Simulation summary

According to DFT (PBE), PtNi (R3̄m, no. 166) has an electronic density of states near the Fermi level (within about 0.2 eV) of 1.403 states/eV per atom, a mean Fermi velocity ⟨vF⟩ of 3.425 10⁵ m/s, a DOS spin polarization near EF of -63.26 % and a largest single-site spin moment (m_max) of 0.765 μB. In the lab, Ni0.5Pt0.5 (alloy, Fm-3m) shows an ordered moment of 0.28 μB (for Ni, magnetic diffuse neutron scattering). According to MACE-MPA-0 (machine-learned potential), LuIn₃ (Pm3̄m, no. 221) has a mean atomic volume of 24.3 Å3/atom. Experimentally, LuIn3 (Pm-3m) has a volume of 23.59 Å³/atom (diffraction). According to DFT (PBEsol), La₂LuFeO₆ (P4/mmm, no. 123) (at 5 GPa) has a net magnetization of 0.27 μB/atom. At the DFT (r2SCAN) level, Cs₂RbBiF₆ (Fm3̄m, no. 225) (-0.8% biaxial strain in the (001) plane) shows a computed Eg (direct) of 5.453 eV.